{"formula": "CuBiH4", "sg": "Cmmm", "case": "at 4 GPa", "xc": "optB88-vdW", "DOS at EF [states/eV per atom]": 0.196}
{"formula": "In1 O8 Sc3 Zn2", "sg": "Cm, No. 8", "case": "+1.5% biaxial strain in the (010) plane", "xc": "GGA-PBE", "largest Zn–ligand distance in the first coordination shell [Å]": 2.089, "strain along the (010) plane normal [%]": -1.364}
{"formula": "WMoS2Se2", "sg": "P-6m2", "xc": "GFN1-xTB (tight binding)", "bulk modulus B0 [GPa]": 54}
{"formula": "YAl2N3", "sg": "P21/m", "xc": "PET-OMat-S (machine-learned potential)", "volume per atom [Å³ per atom]": 11}
{"formula": "Mo2 N5 V3", "sg": "R-3m, No. 166", "case": "on the lattice of Ti3Mo2N5", "xc": "GGA-PBEsol", "electronic density of states near the Fermi level (within about 0.2 eV) [states/eV per atom]": 0.796, "spin polarisation of the electronic states near the Fermi level [%]": 14.81, "max. atomic spin moment ms [Bohr magnetons]": 0.886}
{"formula": "Hg2 S1 Se1", "sg": "P3m1, No. 156", "case": "+1% uniaxial strain along [0001]", "xc": "Stillinger-Weber (force field)", "total energy per atom referenced to zero strain [meV/atom]": 0.566, "uniaxial normal stress (compression negative) [GPa]": 0.678}
{"formula": "La1 O5 Pb1 V2", "sg": "P4/mmm, No. 123", "xc": "GGA-PBEsol", "electronic density of states near the Fermi level (within about 0.2 eV) [states/eV per atom]": 0.574, "spin polarisation of the electronic states near the Fermi level [%]": 46.81, "max. atomic spin moment ms [Bohr magnetons]": 1.060}
{"formula": "Al8 S1 Se3 Te4", "sg": "P3m1, No. 156", "case": "on the lattice of Ga8Te4Se3S", "xc": "PBE+D3(BJ)", "electron effective mass m* [m0]": 0.50}
{"formula": "Ca2CdSb", "sg": "Amm2", "case": "on the lattice of Ca2GaSb", "xc": "DFT-LDA", "electronic density of states near the Fermi level (within about 0.2 eV) [states/eV per atom]": 0.277, "average vF [10⁵ m/s]": 4.557}
{"formula": "β-quartz GeO2", "sg": "P6222", "xc": "GGA-PBEsol", "lowest Γ-point phonon frequency excluding acoustic modes (imaginary reported as negative) [cm⁻¹]": -109.1, "direction-averaged optical dielectric constant": 2.813, "directionally averaged long-wavelength refractive index": 1.677, "optical anisotropy Δn (ne − no)": 0.012, "expt.": "GeO2 (P42/mnm): electronic permittivity = 4.4 (along c); GeO2 (hexagonal, P3121): size of the birefringence = 0.04; GeO2 (quartz, P3121): refractive index = 1.735"}
{"formula": "NaFeTi3O8", "sg": "Cm", "xc": "PBE+U", "formation energy from the elements [eV atom⁻¹]": -3.0}
{"formula": "As1 B1 Ga1 N1", "sg": "P3m1, No. 156", "case": "at 1 GPa", "xc": "DFT-LDA", "electronic density of states near the Fermi level (within about 0.2 eV) [states/eV per atom]": 0.198}
{"formula": "Se2 Ti1", "case": "nanosheet", "xc": "GGA-PBE", "electronic density of states near the Fermi level (within about 0.2 eV) [states/eV per atom]": 0.303}
{"formula": "Ag1 Ta3 W4", "sg": "Pm, No. 6", "xc": "MS2", "electronic density of states near the Fermi level (within about 0.2 eV) [states/eV per atom]": 0.714}
{"formula": "La1 Na1 O6 Ti2", "sg": "Amm2, No. 38", "case": "-1.2% biaxial strain in the (010) plane", "xc": "GGA-PBEsol", "remark": "doubtful", "mh* (harmonic average over directions) [m0]": 1.226}
{"formula": "Sc2AlN3", "sg": "P-3m1", "case": "+2.4% uniaxial strain along [0001]", "xc": "GLLB-SC", "mh* (harmonic average over directions) [m0]": 0.518}
{"formula": "Mo1 Nb3 S8", "sg": "Pmm2, No. 25", "xc": "vdW-DF-C09", "remark": "doubtful", "electronic density of states near the Fermi level (within about 0.4 eV) [states/eV per atom]": 0.580}
{"formula": "Al2 S1 Se1", "case": "nanosheet", "xc": "GGA-PBEsol", "remark": "doubtful", "VBM depth below vacuum [eV]": 6.1}
{"formula": "O8 Ti3 Zr1", "sg": "C222, No. 21", "case": "+0.8% biaxial strain in the (010) plane", "xc": "HSE03", "calculated Eg (direct) [eV]": 3.413}
{"formula": "Cr2 O9 Sr3 W1", "sg": "P6_3/mmc, No. 194", "xc": "PBE+U", "a-axis lattice constant [Å]": 5.646, "lattice parameter c [Å]": 14.03}
{"formula": "Cd1 S2 Zn1", "sg": "P3m1, No. 156", "xc": "GGA-PBEsol", "static relative permittivity": 9}
{"formula": "Hf1 O8 Si2 Zr1", "sg": "Amm2, No. 38", "xc": "PBE+D3(BJ)", "calculated Eg (direct) [eV]": 3.026}
{"formula": "TaOTe", "sg": "Cmmm", "xc": "SevenNet-0 (machine-learned potential)", "remark": "doubtful: it relaxed to a cell whose proportions differ from the given one's by over 8%", "formation energy from the elements [eV atom⁻¹]": -1.3}
{"formula": "cubic perovskite LaAlO3", "case": "+3.38% shear strain between [001] and [110]", "xc": "HSE06@PBE", "calculated Eg [eV]": 5.0, "expt.": "unstrained LaAlO3 (amorphous): band gap = 5.6 eV"}